Simulation summary

According to GGA-PBEsol, tungsten trioxide (P-42_1m, #113) has a unit-cell parameter a of 7.598 Å, a lattice parameter c of 3.868 Å, a theoretical density of 6.897 g/cm^3 and an average nearest-neighbor distance of 1.808 Å. Measurements on WO3 (P21/c) find a density of 7.16 g/cm³ (crystalline, approximate). According to LDA, BaPbZr2O6 (Pmm2) (-1.5% biaxial strain in the (001) plane) has a unit-cell parameter a of 4.067 Å, a unit-cell parameter b of 8.127 Å, a lattice parameter c of 4.221 Å, a theoretical density of 7.414 g/cm^3, an average nearest-neighbor distance of 2.144 Å and a minimum first-shell distance around O of 1.992 Å. At the GGA-PBE level, Mn13Er2TmB2 (Cmmm, #65) shows a unit-cell parameter a of 5.103 Å, a unit-cell parameter b of 8.647 Å and a lattice parameter c of 10.84 Å. At the GGA-PBE level, ordered Ge1.5Si1.5N4 (Pm, #6) (under biaxial strain of -1.2% in the (100) plane) shows a unit-cell parameter a of 7.942 Å, a unit-cell parameter b of 2.989 Å, a lattice parameter c of 7.809 Å, a theoretical density of 4.244 g/cm^3, an average nearest-neighbor distance of 1.772 Å and a minimum first-shell distance around Si of 1.739 Å. According to GGA-PBE, GaMn12Y2Ge11 (P6mm, #183) has a unit-cell parameter a of 5.180 Å and a lattice parameter c of 16.30 Å. According to GGA-PBEsol, Ni10Zn3Si3 (Amm2) has a unit-cell parameter a of 7.365 Å, a unit-cell parameter b of 6.361 Å, a lattice parameter c of 7.463 Å, a theoretical density of 8.239 g/cm^3, an average nearest-neighbor distance of 2.348 Å and a minimum first-shell distance around Ni of 2.279 Å. According to LDA, SiSn (R-3m) has a unit-cell parameter a of 4.212 Å, a lattice parameter c of 20.55 Å, a theoretical density of 4.633 g/cm^3 and an average nearest-neighbor distance of 2.456 Å. According to GGA-PBE, Ge2Si3 (Cm) (at 3 GPa) has a unit-cell parameter a of 12.93 Å, a unit-cell parameter b of 3.906 Å, a lattice parameter c of 9.555 Å, a theoretical density of 3.631 g/cm^3, an average nearest-neighbor distance of 2.366 Å and a minimum first-shell distance around Si of 2.338 Å. According to GGA-PBEsol, InSc2YN4 (P4mm, #99) (under biaxial strain of -0.75% in the (001) plane) has a unit-cell parameter a of 3.240 Å, a lattice parameter c of 9.350 Å, a theoretical density of 5.915 g/cm^3, an average nearest-neighbor distance of 2.218 Å, a minimum first-shell distance around Y of 2.299 Å and a d_max from Y to its first coordination shell of 2.447 Å. At the GGA-PBE level, zinc telluride shows a unit-cell parameter a of 6.177 Å, a theoretical density of 5.439 g/cm^3 and an average nearest-neighbor distance of 2.675 Å. Measurements on it find a = 6.09 Å (zincblende, 300 K) and a density of 5.7 g/cm³ (300 K). According to GGA-PBEsol, In5BN4P2 (P3m1, #156) has a unit-cell parameter a of 3.544 Å, a lattice parameter c of 18.05 Å, a theoretical density of 5.945 g/cm^3, an average nearest-neighbor distance of 2.075 Å, a minimum first-shell distance around N of 1.543 Å and a d_max from N to its first coordination shell of 2.184 Å. According to r²SCAN, Ca4GeN4 (P21/c) (+3% biaxial strain in the (010) plane) has a unit-cell parameter a of 9.509 Å, a unit-cell parameter b of 5.941 Å, a lattice parameter c of 11.44 Å, a theoretical density of 3.314 g/cm^3, an average nearest-neighbor distance of 2.128 Å and a minimum first-shell distance around N of 1.893 Å. In experiments on Ca4GeN4 (P21/c), a = 9.282, b = 6.043, c = 11.161 Å (on the paper's own axes).